monoclinic NaGaSi$_{2}$O$_{6}$ [C2/c, no. 15] by hybrid DFT (HSE06) => calculated direct gap E$_{g}$^dir 6.50 eV, calculated band gap with SOC 6.41 eV, mass per unit volume 3.86 g/cm^3, E$_{hull}$ (compound itself excluded from the hull) 11 meV per atom
cubic In$_{5}$Se$_{8}$ [F-43m, no. 216] by r²SCAN+rVV10 (remark: the magnetic order is undecided) => max. atomic moment 0.07 μB, net magnetization 0.02 T, magnitude of the spin polarization at the Fermi level 21 %, ferromagnetic stabilization energy relative to the lowest competing magnetic order 0.0 meV per magnetic atom
SrSc2O2 [I4/mmm] by r²SCAN+rVV10 => volume 23.3 Å^3/atom
hexagonal Y$_{2}$CTe [P6$_{3}$/mmc, no. 194], temperature: 300 by hybrid DFT (HSE06) (remark: without scattering by electrons; metallic, and in good metals electrons carry most of the heat; the lattice part leaves out scattering by electrons, so may be too high) => κ$_{L}$ along the highest-κ$_{L}$ direction (BTE, HSE06, 300 K) 5.93 W m⁻¹ K⁻¹, isotropic average of κ$_{l}$ at 300 K in the absence of isotopic disorder (HSE06 Boltzmann transport calculation) 5.52 W m⁻¹ K⁻¹, lattice thermal conductivity along the a axis at 300 K from the Boltzmann transport equation with HSE06 5.17 W m⁻¹ K⁻¹, b-axis lattice thermal conductivity at 300 K (HSE06, phonon BTE) 5.17 W m⁻¹ K⁻¹, c-axis κ$_{l}$ at T = 300 K obtained by solving the BTE at the HSE06 level 5.93 W m⁻¹ K⁻¹
orthorhombic In$_{4}$BiP$_{3}$ [Amm2, no. 38] by r²SCAN+rVV10 => enthalpy of formation -0.20 eV atom⁻¹
orthorhombic lead(II) oxide by hybrid DFT (HSE06) => calculated energy gap 2.96 eV; vs experimental value: band gap = 2.8 eV (massicot)
Sr4Cd3Tl [I4/mmm] by DFT (r2SCAN) => calculated energy gap 0.00 eV
hexagonal ScHf$_{5}$ (11-21) [P-62m, no. 189] by DFT (r2SCAN) => E$_{surf}$ 1.89 J/m2
Ti3Pt [Pm-3n] by DFT (r2SCAN) => volume 15.9 Å^3/atom; vs experimental value: volume = 15.91 Å³/atom (diffraction)
tetragonal NaCe$_{4}$S$_{5}$ [I4/m, no. 87], temperature: 300 by Boltzmann equation in PBEsol (remark: relaxed again to a volume 9% smaller than its try's) => average fractional linewidth Γ/ω at T = 300 K from the phonon BTE with PBEsol force constants 0.92 %, coherence fraction κ$_{C}$/κ$_{L}$ at 300 K (PBEsol, BTE) 0.18 %
monoclinic TiMoN$_{2}$ [P2$_{1}$/m, no. 11] by hybrid DFT (HSE06) => calculated energy gap 0.00 eV
monoclinic CuSbS$_{3}$ [P2$_{1}$/c, no. 14], temperature: 300 by r²SCAN+rVV10 => c-axis κ$_{lat}$ at 300 K from first-principles Boltzmann transport (r²SCAN) 0.98 W m⁻¹ K⁻¹
tetragonal lead titanate [P4mm, no. 99] by r²SCAN+U => lattice thermal conductivity along the a axis at 300 K from the Boltzmann transport equation with r2SCAN+U 6.76 W m⁻¹ K⁻¹, lattice thermal conductivity along the b axis at 300 K (BTE, r2SCAN+U) 6.76 W m⁻¹ K⁻¹, r²SCAN+U Boltzmann transport lattice thermal conductivity κ$_{lat}$ along [001] at 300 K 3.81 W m⁻¹ K⁻¹, largest principal value of the r2SCAN+U BTE lattice thermal conductivity tensor at 300 K 6.76 W m⁻¹ K⁻¹, thermal-conductivity-weighted median phonon mean free path Λ$_{50}$ at 300 K (Boltzmann transport, r2SCAN with Hubbard U) 24.9 nm, r2SCAN+U BTE mean phonon thermal conductivity at 300 K neglecting phonon-isotope scattering 5.79 W m⁻¹ K⁻¹; vs experimental value: thermal conductivity = 2 W/(m K) (single crystal), thermal conductivity = 5.03 W/(m K) (300 K)
bcc bismuth by r²SCAN+rVV10 => volume 30.6 Å^3/atom; vs experimental value: Bi (R-3m): volume = 35.38 Å³/atom (diffraction)
orthorhombic TmMn$_{6}$Al$_{6}$ [Imm2, no. 44] by DFT (r2SCAN) (remark: 4f moments left out) => max. atomic moment 3.10 μB, net magnetization 0.00 T, magnitude of the spin polarization at the Fermi level 0.00 %, ferromagnetic stabilization energy relative to the lowest competing magnetic order -159 meV per magnetic atom
monoclinic Ce$_{2}$OS$_{2}$ [P2$_{1}$/c, no. 14] by Boltzmann equation in r²SCAN => off-diagonal share of the lattice thermal conductivity at 300 K from r2SCAN Boltzmann transport 7.72 %, ⟨Γ/ω⟩ (phonon BTE, r2SCAN, 300 K) 2.01 %
monoclinic aluminum niobate [P2/c, no. 13] by DFT (r2SCAN) => calculated energy gap 3.70 eV
tetragonal ScNiIrSi$_{3}$ (116) [I4/mmm, no. 139], ISPIN = 1 by DFT (r2SCAN) => vacuum work function 4.46 eV
monoclinic Th$_{2}$Mn$_{2}$C$_{3}$ [C2/m, no. 12] by DFT (r2SCAN) => compression modulus 117 GPa
Ba7LaRh3 [Cm], (0001) surface by r²SCAN+rVV10 => E$_{surf}$ 0.29 J/m2
Ho2Al2Ge3 [C2/m], (10-1) surface by DFT (r2SCAN) => vacuum work function 3.78 eV
tetragonal Al$_{2}$TeS$_{2}$ (110) [I4$_{1}$md, no. 109] by DFT (r2SCAN) => E$_{surf}$ 0.55 J/m2
In6WO12 [R-3] by DFT (r2SCAN) => lattice thermal conductivity along the a axis at 300 K from the Boltzmann transport equation with r2SCAN 3.23 W m⁻¹ K⁻¹, BTE-calculated b-direction phonon thermal conductivity κ$_{ph}$ at 300 K in r2SCAN 3.23 W m⁻¹ K⁻¹, c-axis κ$_{lat}$ at 300 K from first-principles Boltzmann transport (r²SCAN) 4.07 W m⁻¹ K⁻¹, mean free path above which phonons carry half of the heat at 300 K (Boltzmann transport, r²SCAN) 37.0 nm, isotopically pure average lattice thermal conductivity at 300 K (r2SCAN, BTE) 3.51 W m⁻¹ K⁻¹, four-phonon contribution to the total scattering rate of heat-carrying phonons at 300 K (BTE, r2SCAN) 6.9 %
Ni5Si [Cmmm] by DFT (r2SCAN) => volume 10.5 Å^3/atom